Ba₅Ru₂O₁₀ (P6₃/mmc) by hybrid DFT (HSE06) → calculated bandgap energy 2.34 eV
Ba(C₂H₂O₄)(C₂O₄)·2H₂O (C2/c) by G0W0@r²SCAN, before the exciton → calculated Eg (G0W0, no excitonic correction) 7.15 eV
Ta₂Be₃ (Cmcm), (131) facet by DFT (r2SCAN) → work function φ 4.70 eV
Ba₂LaBiO₆ (C2/m) by DFT (r2SCAN) → calculated minimum direct band gap 2.71 eV; vs experimental value: optical gap 1.77 eV (monoclinic double perovskite, powder, diffuse reflectance)
La2NpO6 (C2/m) by hybrid DFT (HSE06) (remark: the magnetic order is undecided) → largest atomic magnetic moment 0.92 Bohr magnetons, saturation magnetisation μ_0M_s 0.09 T, energy of the lowest non-ferromagnetic order relative to the ferromagnetic state 0.0 meV per magnetic atom
copper tantalum telluride (P4̄3m), (111) facet by r²SCAN+rVV10 (remark: may be polar) → specific surface energy 0.76 J/m2
Ba₁₅CdO₄F₂₄ (Cm) by DFT (r2SCAN) → mean atomic volume 21.1 A^3/atom
ZnMnO(AsO₄) (Pnma) by r²SCAN+U (on a learned potential's structures, which DFT didn't relax again where its forces were small, with any size correction from that potential's own relaxations) → migration energy Em of H_i along the easiest route 1.009 eV
CaSmAlO₄ (I4mm) by r²SCAN+rVV10 → volumetric mass density 5.86 g/cm³, energy relative to competing phases 9 meV/atom
CrSi₁₅N₃₂ (R3̄), (0001) facet by DFT (r2SCAN) → specific surface energy 3.73 J/m2
W₂₄Mo₇Sn (Fm3̄m), (311) facet by DFT (r2SCAN) → specific surface energy 3.58 J/m2
ScMo2O6 (P42/mnm) by hybrid DFT (HSE06) → volumetric mass density 5.41 g/cm³, energy relative to competing phases 72 meV/atom
ScAsTe₄ (Pmn2₁), treated as non-magnetic by rev-vdW-DF2 → mean atomic volume 31.1 A^3/atom
CdGa₂SnN₄ (I4̄2m), (112) facet by DFT (r2SCAN) (remark: may be polar) → specific surface energy 1.66 J/m2
Ag8Cd4TiSi3Te8Se8 (C2) by r²SCAN+rVV10 → volumetric mass density 5.71 g/cm³, energy relative to competing phases 86 meV/atom, atomisation energy per atom 3.20 eV atom⁻¹
La₃Mg₇In₄ (Immm) by DFT (r2SCAN) → bulk modulus K 45 GPa
VSi (Pnma) by DFT (r2SCAN) → magnetization M 0.00 Bohr magnetons per atom
Al₄SiC₄ (P6₃mc) by QSGW → calculated bandgap energy 2.71 eV; vs experimental value: band gap 2.5 eV (hexagonal wurtzite-type Al4SiC4, phase modulated spectroscopic ellipsometry)
Sc₆Se₅S (C2/m), (101̄) facet by DFT (r2SCAN) → specific surface energy 0.60 J/m2
RbSbTe₂ (R3̄m) by r²SCAN+rVV10 → mean atomic volume 36.8 A^3/atom
TiVO3 (R3c), (10-14) surface by DFT (r2SCAN) (remark: may be polar) → specific surface energy 1.71 J/m2
GaRu2O6 (P321) by DFT (r2SCAN) → formation energy -1.34 eV atom⁻¹
Cu₂HgSnTe₃Se (Cm), (001) facet by r²SCAN+rVV10 → specific surface energy 0.42 J/m2
SrCa4O5 (R-3m) by G0W0@r²SCAN → calculated G₀W₀ quasiparticle band gap 6.07 eV